PET-MAD-S 1.6+D3(BJ) (machine-learned potential) gives BaSr2CaS4 (space group P2/m, No. 10) (remark: without LO-TO splitting) a top zone-centre optical mode of 270 cm-1.
HISS gives aluminium diboride (space group P6/mmm, No. 191) (uniaxially strained by -1% along [0001]) (remark: without LO-TO splitting) a top zone-centre optical mode of 1042 cm-1. In experiments on unstrained AlB2 (hexagonal AlB2-type, P6/mmm), the highest zone-centre phonon is 980 cm⁻¹ (Raman scattering).
r²SCAN gives YbNi2Si2 (space group I4/mmm, No. 139) (-1.5% (100) biaxial strain) (remark: without LO-TO splitting) a top zone-centre optical mode of 403 cm-1.
PET-OMat-S (machine-learned potential) predicts that CaAg2Sn (space group P4/mmm, No. 123) (remark: without LO-TO splitting) has a top zone-centre optical mode of 190 cm-1.
r²SCAN predicts that Ra3Sr3S2O4 (space group P-1) (remark: without LO-TO splitting) has a top zone-centre optical mode of 369 cm-1.
PBEsol gives scheelite lutetium vanadate (-2.4% (110) biaxial strain) (remark: without LO-TO splitting) a top zone-centre optical mode of 852 cm-1. Experiment gives unstrained LuVO4 (I41/a) a highest zone-centre phonon of 830 cm⁻¹ (Raman).
PET-MAD-S 1.6 (machine-learned potential) predicts that Hf2TaIrO8 (space group Cmm2) (remark: without LO-TO splitting) has a top zone-centre optical mode of 794 cm-1.
MACE-MPA-0 (machine-learned potential) predicts that Ir2CoNi (space group C2/m, No. 12) (remark: without LO-TO splitting) has a top zone-centre optical mode of 229 cm-1.
r²SCAN gives HfPd2In (space group Fm-3m) (remark: without LO-TO splitting) a top zone-centre optical mode of 153 cm-1.
PBEsol predicts that K2AlGaTe4 (space group I-42m, No. 121) (remark: without LO-TO splitting) has a top zone-centre optical mode of 310 cm-1.
PBEsol gives MgZrRhIn (space group F-43m, No. 216) (remark: without LO-TO splitting) a top zone-centre optical mode of 256 cm-1.
r²SCAN predicts that Hf3C2N (space group P-3m1) (remark: without LO-TO splitting) has a top zone-centre optical mode of 660 cm-1.
r²SCAN gives Pt10PbGe (space group P-1, No. 2) (remark: without LO-TO splitting) a top zone-centre optical mode of 208 cm-1.
r²SCAN predicts that NaTiSe2 (space group I-4m2, No. 119) (remark: without LO-TO splitting) has a top zone-centre optical mode of 321 cm-1.
PET-OMAD-S (machine-learned potential) predicts that TaNb3PN3 (space group Cm) (remark: without LO-TO splitting) has a top zone-centre optical mode of 542 cm-1.
WC predicts that Cs2LiYI6 (space group Fm-3m, No. 225) (remark: without LO-TO splitting) has a top zone-centre optical mode of 241 cm-1.
PBEsol predicts that BaSr2CaSe4 (space group Cmmm, No. 65) (-1.5% (010) biaxial strain) (remark: without LO-TO splitting) has a top zone-centre optical mode of 210 cm-1.
PBEsol gives MgAgBr3 (space group R-3) (remark: without LO-TO splitting) a top zone-centre optical mode of 267 cm-1.
PBEsol gives Ag2ZnGeSe2Te2 (space group C2, No. 5) (remark: without LO-TO splitting) a top zone-centre optical mode of 244 cm-1.
r²SCAN predicts that NaScPb2O6 (space group R3, No. 146) (-0.5% (10-10) biaxial strain) (remark: without LO-TO splitting) has a top zone-centre optical mode of 592 cm-1.
SevenNet-l3i5 (machine-learned potential) gives Cs2Ni4Se3S (space group Amm2, No. 38) (remark: doubtful: it relaxed to a cell whose proportions differ from the given one's by over 8%; without LO-TO splitting) a top zone-centre optical mode of 273 cm-1.
r²SCAN gives TaMo2N (space group Cmmm, No. 65) (remark: without LO-TO splitting) a top zone-centre optical mode of 610 cm-1.
PBEsol gives CuPb2As3 (space group Cc) (+3% biaxial strain in the (010) plane) (remark: without LO-TO splitting) a top zone-centre optical mode of 233 cm-1.
EAM (force field) gives Ni5Al3 (space group Cmmm, No. 65) (-1% (100) biaxial strain) (remark: without LO-TO splitting) a top zone-centre optical mode of 417 cm-1.
PBEsol gives Ga7As3Sb4 (space group R3m, No. 160) (remark: without LO-TO splitting) a top zone-centre optical mode of 253 cm-1.
r²SCAN gives CrNi3Zn2 (space group P4/mmm, No. 123) (remark: without LO-TO splitting) a top zone-centre optical mode of 299 cm-1.
r²SCAN gives Cd5SSe4 (space group R3m, No. 160) (remark: without LO-TO splitting) a top zone-centre optical mode of 276 cm-1.
PBEsol gives Na3Li3TePo2 (space group Imm2, No. 44) (uniaxially strained by +1.5% along [001]) (remark: without LO-TO splitting) a top zone-centre optical mode of 254 cm-1.
EAM (force field) predicts that Ti3Cu (space group Pm-3n, No. 223) (remark: without LO-TO splitting) has a top zone-centre optical mode of 439 cm-1.
PBEsol predicts that MgCu5 (space group Cmmm) (remark: without LO-TO splitting) has a top zone-centre optical mode of 316 cm-1.
PET-OMat-S (machine-learned potential) gives ScAl2B2N5 (space group Imm2, No. 44) (remark: without LO-TO splitting) a top zone-centre optical mode of 912 cm-1.
r²SCAN gives Zn3Al2S5Se (space group R3, No. 146) (-1.5% (0001) biaxial strain) (remark: without LO-TO splitting) a top zone-centre optical mode of 443 cm-1.